Computed values

Q: What does PET-OMat-S (machine-learned potential) give for NbAg3Zn2 (#123)?
A: The softest optical mode frequency at q = 0 (negative if unstable) is 56.60 cm⁻¹.

Q: What does r²SCAN+rVV10 give for MnCoNi14 (#38)?
A: The computed band gap Eg is 0.00 eV.

Q: What does r2SCAN meta-GGA give for K2PdSe2 (#36) (same cell size and shape as K2PdS2) (remark: doubtful)?
A: The optical reflectivity at a wavelength of 589 nm is 30.66 % and the 589 nm extinction coefficient is 0.597.

Q: What does rev-vdW-DF2 give for MgGeO3 (P21/m) (+3% uniaxial strain along [010]) (remark: doubtful)?
A: The harmonic mean of the directional hole effective masses is 3.735 mₑ.

Q: What does DFT (PBEsol) give for RbBeAs (#194)?
A: The elastic stiffness constant C13 is 8.16 GPa, the elastic stiffness constant C33 is 72.09 GPa, the elastic stiffness constant C44 is 18.82 GPa, the Poisson's ratio (Hill) is 0.201, the aggregate compressional wave velocity VP is 4.551 km s⁻¹ and the vt (polycrystal) is 2.783 km s⁻¹.

Task: estimate the r2SCAN meta-GGA result for Hf2ZrCo (#36).
Answer: V/N 19.3 Å3/atom

Task: estimate the rVV10 result for SbS2H (#160).
Answer: V/N 17.1 Å3/atom

Q: What does HSE06 hybrid DFT give for Hf4SnS4Se6 (P3m1) (+3% uniaxial strain along [1-100], other dimensions held)?
A: The computed band gap Eg is 1.02 eV.

Q: What does HSEsol give for K2LaReN4 (I-4)?
A: The computed Eg (direct) is 2.985 eV.

Task: estimate the PET-OMat-S (machine-learned potential) result for Pd2Ag (I4/mmm).
Answer: V/N 16.1 Å3/atom

Task: estimate the HSE06+D3 result for C3Cl3N3 (#15) (at 4 GPa).
Answer: V/N 14.5 Å3/atom
When C3Cl3N3 (Pmmn) at ambient pressure is measured, the volume is 21.63 Å³/atom (diffraction).

Task: estimate the LAK result for MgScRhPt (#111).
Answer: D(E) averaged from about 0.4 eV below to about 0.4 eV above EF 0.334 states/eV per atom

Task: estimate the r²SCAN+rVV10 result for CuAlOSe (#129).
Answer: V/N 13.4 Å3/atom

Task: estimate the WC result for Cs2LiYI6 (Fm-3m) (+1% uniaxial strain along [110]).
Answer: computed Eg (direct) 2.930 eV

Q: What does r2SCAN meta-GGA give for ScRhCoSi2 (#5) (uniaxial strain ε = +1% along [100])?
A: The D(E) averaged from about 0.4 eV below to about 0.4 eV above EF is 0.474 states/eV per atom, the E_strained − E_unstrained is 1.252 meV per atom and the applied uniaxial stress (σ > 0 for tension) is 2.692 GPa.

Task: estimate the DFT (PBEsol) result for Na4HgP2 (#166) (uniaxial strain ε = -0.75% along [0001]) (remark: doubtful).
Answer: electron effective mass 0.22 mₑ

Task: estimate the PBEsol+U result for Sc2VPO8 (#119).
Answer: computed Eg (direct) 3.058 eV
As measured, ScV0.5P0.5O4 (alloy, I41/amd) has a band gap of 3.46 eV (295 K, diffuse reflectance).

Q: What does MS-PBEl give for Zr2TiCo3Cu6 (#65) (remark: doubtful: it includes the strain energy of another functional's geometry)?
A: The energy relative to the Fmmm ordering is -0.350 meV per atom.

Q: What does MS0 give for uranium antimonide (USb) (#194) (NiAs-type before relaxation)?
A: The D(E) averaged from about 0.2 eV below to about 0.2 eV above EF is 1.723 states/eV per atom, the avg. Fermi velocity vF is 1.102 10⁵ m/s, the degree of spin polarisation around EF is 79.42 %, the largest local magnetic moment (spin contribution) is 2.683 μB and the ΔE relative to the B1 phase is 32.54 meV per atom.
In the lab, USb (NaCl type, Fm-3m) shows an ordered moment of 2.82 μB (for U, extrapolated to 0 K, neutron diffraction).

Task: estimate the r2SCAN meta-GGA result for MnFeCo3PtNi2 (#10).
Answer: net magnetization 1.70 μB per atom

Task: estimate the r2SCAN meta-GGA result for Au2GaPb2 (#36).
Answer: bulk elastic modulus 52 GPa

Q: What does HISS give for UPtSn (P-62m) (+1% uniaxial strain along [1-100])?
A: The net magnetization is 1.04 μB per atom.

Task: estimate the SCAN result for YBa2Au3O6 (#123).
Answer: D(E) averaged from about 0.4 eV below to about 0.4 eV above EF 0.082 states/eV per atom

Task: estimate the DFT (PBEsol) result for RuCuAl3 (#107).
Answer: D(E) averaged from about 0.2 eV below to about 0.2 eV above EF 0.263 states/eV per atom